First-principles data

compound & space group & case & functional & remark & result & observed \\
\hline
ZrCl$_3$ & P6$_3$/mcm & - & vdW-DF-cx & - & unit-cell edge length a 6.451 Å; c lattice constant 6.007 Å & a = 6.384, c = 6.134 Å (powder, Guinier X-ray diffraction) \\
L12 ThRh$_3$ & - & - & HSE06+D3 & - & unit-cell edge length a 4.026 Å & a = 4.146 Å (diffraction) \\
zinc-blende CdTe & F-43m & - & r2SCAN+rVV10 & - & electronic dielectric constant 7.47 & electronic permittivity = 7.1 (zincblende, 300 K) \\
C15 ZrV$_2$ & Fd$\bar{3}$m & - & r2SCAN & - & E$_f$ 0.05 eV per atom & - \\
Nb$_3$Se$_5$Cl$_7$ & P2$_1$/m & - & RPBE & it relaxed far from the starting structure & unit-cell edge length a 10.328 Å; lattice parameter b 12.781 Å; c lattice constant 9.059 Å; beta 103.48 degrees & - \\
Zr$_2$Co & I4/mcm & - & r2SCAN & - & E$_{coh}$ 5.54 eV per atom & - \\
kamiokite (Fe$_2$Mo$_3$O$_8$) & - & - & AM05 & in its own antiferromagnetic order & magnetization M 0.00 μB/atom & - \\
layered LiCoO2 & R-3m, rhombohedral & r2SCAN+U relaxed structure & HISS & - & theoretical minimum direct energy gap 5.46 eV & - \\
Ba$_3$Ta$_2$Se$_9$ & P2$_1$/c & - & PBE0 & - & theoretical minimum direct energy gap 2.58 eV & band gap = 1.6 eV (monoclinic Ba3TM2Se9 type, powder, 298 K, UV-vis diffuse reflectance) \\
rutile GeO$_2$ & P4$_2$/mnm & - & MS2, Reuss's bound, as under hydrostatic pressure & - & bulk elastic modulus 229 GPa & bulk modulus = 257.6 GPa (rutile structure, 298 K, adiabatic) \\
kesterite CZGS & - & - & vdW-DF3-opt2 & - & theoretical minimum direct energy gap 0.53 eV & band gap = 2.25 eV (single crystal, spectroscopic ellipsometry at room temperature) \\
tetragonal ZrO$_2$ & - & - & HSEsol & - & electronic dielectric constant 4.80 & electronic permittivity = 4.9 (tetragonal, orientation average) \\